Task: estimate the evGW@r²SCAN result for In3AlSbAs3 (space group Pmm2).
Answer: calculated smallest direct gap 0.732 eV

Task: estimate the DFT-r2SCAN result for BeZn<sub>4</sub>S<sub>3</sub>Se<sub>2</sub> (space group R3m, #160).
Answer: density 4.403 g/cm³, mean distance to the nearest neighbour 2.298 Å, lattice constant a 3.818 Å, lattice constant c 47.02 Å and mean distance from the Be site to its 4 nearest neighbours 2.236 Å

Task: estimate the SOGGA11 result for Ge<sub>4</sub>SnSSe<sub>4</sub> (space group R3m, #160).
Answer: energy of formation -0.21 eV per atom

Q: What does SOGGA give for Hg2GeSiAs4 (space group I-4) (remark: without LO-TO splitting)?
A: The top optical phonon is 368 cm⁻¹.

Task: estimate the GW (G0W0 from HSE06) result for SnSi3 (space group R3m) (+1.6% biaxial strain in the (0001) plane).
Answer: calculated smallest direct gap 0.984 eV

Q: What does RPA@r²SCAN give for cubic BaF<sub>2</sub> (space group Fm-3m, #225) (started as fluorite)?
A: The energy of formation is -4.13 eV per atom.
When BaF2 (Fm-3m) is measured, the formation enthalpy is -1207.1 kJ/mol (298 K).

Q: What does DFT-PBEsol give for Nb<sub>4</sub>Ni<sub>4</sub>SiGe<sub>3</sub> (space group I4mm, #107) (-0.75% uniaxial strain along [110])?
A: The lowest optical phonon at the zone centre (negative if imaginary) is 109.8 cm⁻¹.

Q: What does DFT-r2SCAN give for Fe<sub>2</sub>NiPd (space group Cmmm, #65) (on the lattice of Fe2PtPd)?
A: The lowest optical phonon at the zone centre (negative if imaginary) is 92.25 cm⁻¹.

Task: estimate the WC result for LaLuS<sub>2</sub>F<sub>2</sub> (space group C2/m, #12).
Answer: mean electron mass 0.45 electron masses

Task: estimate the DFT-PBEsol result for La<sub>2</sub>AuZnSi<sub>2</sub> (space group P-6m2, #187).
Answer: bulk modulus 89 GPa

Q: What does DFT (LDA) give for V<sub>2</sub>Pt<sub>3</sub>Zn (space group P4/mmm, #123) (remark: without LO-TO splitting)?
A: The top optical phonon is 319 cm⁻¹.

Task: estimate the PET-OMAD-S (machine-learned potential) result for Sc<sub>2</sub>Te<sub>3</sub> (space group Immm, #71).
Answer: volume 28.7 Å³ per atom
When Sc2Te3 (Fddd) is measured, the volume is 29.41 Å³/atom (298 K, diffraction).

Q: What does DFT-r2SCAN give for Rb<sub>4</sub>SeTe (space group R-3m, #166) (-3.6% biaxial strain in the (11-20) plane)?
A: The volume is 45.9 Å³ per atom.

Task: estimate the SevenNet-l3i5 (machine-learned potential) result for MgHg<sub>2</sub>O<sub>3</sub> (space group Pmm2, #25).
Answer: volume 16.2 Å³ per atom

Task: estimate the WC result for Li<sub>2</sub>NiO<sub>2</sub> (space group P-3m1, #164).
Answer: energy of formation -1.45 eV per atom

Task: estimate the PET-MAD-S 1.6 (machine-learned potential) result for RbC<sub>2</sub>N<sub>2</sub>Br (space group C2/m, #12).
Answer: volume 28.1 Å³ per atom

Q: What does DFT-HSE06 give for SrNiCuSi (space group P-6m2, #187)?
A: The density of states within about 0.2 eV of the Fermi level is 0.358 states/eV per atom.

Q: What does DFT-r2SCAN give for Mg2AgZn2Hg (space group C2/m) (+2.25% biaxial strain in the (001) plane)?
A: The volume is 18.7 Å³ per atom.

Q: What does DFT-r2SCAN give for La<sub>2</sub>AsTe (space group R3m, #160)?
A: The density of states within about 0.2 eV of the Fermi level is 0.654 states/eV per atom, the mean Fermi velocity is 3.105 10⁵ m/s, the Drude plasma energy (mean over directions) is 2.593 eV, the Drude plasma energy (in the basal plane) is 3.046 eV, the Drude plasma energy (along c) is 1.272 eV and the resistivity times mean free path, ρλ (mean over directions) is 25.95 10⁻¹⁶ Ω m².

Q: What does MACE-MPA-0 (machine-learned potential) give for Co<sub>2</sub>Cu<sub>5</sub>Ni (space group P2/m, #10)?
A: The shear modulus (Hill average) is 64.14 GPa, the Young's modulus (Hill average) is 168.2 GPa, the highest zone-centre vibration of the computed cell is 254.2 cm⁻¹, the energy of mixing from CoNi3 and CoCu3 in the R-3m structure is 10.33 meV/atom, the Poisson's ratio (Hill average) is 0.311 and the longitudinal speed of sound in a polycrystal is 5.126 km/s.

Q: What does DFT-PBEsol give for InAlS2 (space group C2/c) (remark: doubtful)?
A: The mean electronic relative permittivity is 9.734 and the long-wavelength refractive index (mean over directions) is 3.120.

Task: estimate the DFT-PBEsol result for CuCoS2 (space group P21/m).
Answer: energy of formation -0.38 eV per atom

Task: estimate the DFT-HSE06 result for Zn<sub>2</sub>Si (space group Fm-3m, #225) (+2% biaxial strain in the (001) plane, other dimensions held).
Answer: lowest optical phonon at the zone centre (negative if imaginary) 125.7 cm⁻¹

Q: What does DFT-r2SCAN give for ScZr2N3 (space group P-3m1)?
A: The elastic constant C33 is 449.2 GPa, the elastic constant C44 is 178.2 GPa, the Poisson's ratio (Hill average) is 0.221, the longitudinal speed of sound in a polycrystal is 8.623 km/s, the transverse speed of sound in a polycrystal is 5.162 km/s and the elastic Debye temperature is 746.4 K.